DFT results

With HISS, we obtain for the (010) surface of GaAlPSb (Cm) (4.1 Å film) an ionization energy of 6.03 eV.

Calculations on Ca$_{2}$Ir$_{3}$Rh (R-3m) with OFR2 yield a calculated band gap of 0.00 eV.

Calculations on a two-dimensional (2D) nanosheet of ZrPt$_{2}$S$_{2}$Se$_{4}$ (Cm) (4-layer slab) with r²SCAN+rVV10 yield a calculated band gap of 0.89 eV.

With r²SCAN+D3(BJ)-ATM, we obtain for AgBSe$_{2}$ (110) (I-42d) (t$_{film}$ = 10.0 Å) an electron affinity of 3.69 eV.

With r²SCAN, we obtain for a V$_{\mathrm{Ca}}$[0] center in CaZn$_{4}$Al$_{2}$ (I4/mmm) (28-site supercell) a density of states within about 0.4 eV of the Fermi level of 0.311 states/eV per atom.

With r²SCAN, we obtain for the (110) surface of W3MoCr2 (P4/mmm) (6.5 Å film) a work function of 4.87 eV.

Calculations on SnI$_{2}$O$_{6}$F$_{2}$ (P2$_{1}$) with HISS yield a calculated smallest direct gap of 5.874 eV. Experiment gives it a band gap of 4.08 eV.

Calculations on the (010) surface of NaHClBr (Cm) (8.8 Å film) with PBEsol+D3(BJ) yield an ionization energy of 6.65 eV.

Calculations on Zn$_{2}$VO$_{4}$ (100) (C2/m) (t$_{film}$ = 5.1 Å) with PET-OMat-S (machine-learned potential) yield a surface energy of 0.52 J/m².

Calculations on SrCa$_{2}$In$_{2}$As$_{4}$ (C2/m) with HSE yield a calculated band gap of 1.04 eV.

With HSE12s, we obtain for a Nb$_{\mathrm{Ru}}$[0] center in Nb$_{2}$MoRu (P4/mmm) (32-site supercell) a density of states within about 0.4 eV of the Fermi level of 0.381 states/eV per atom.

With HSE12, we obtain for Mg5Rh6Cu (Immm) a density of states within about 0.4 eV of the Fermi level of 0.408 states/eV per atom.

Calculations on BiSb$_{3}$Te$_{6}$ (010) (P2$_{1}$/m) (t$_{film}$ = 8.5 Å) with r²SCAN (remark: doubtful: it includes the strain energy of another functional's geometry) yield a surface energy of 0.20 J/m².

With BEEF-vdW, we obtain for Ca5Pd4Au (P4/mmm) a density of states within about 0.4 eV of the Fermi level of 0.371 states/eV per atom.

With DFT-LDA, we obtain for Mg$_{2}$GaGe (010) (P2$_{1}$/m) (t$_{film}$ = 4.0 Å) a work function of 4.14 eV.

Calculations on a (001)-oriented slab of Ca$_{2}$PtAs$_{2}$ (thickness ≈ 10 Å, indices referred to the ordered cell, Sb substituted for the outermost As) with r²SCAN yield a work function of 4.78 eV.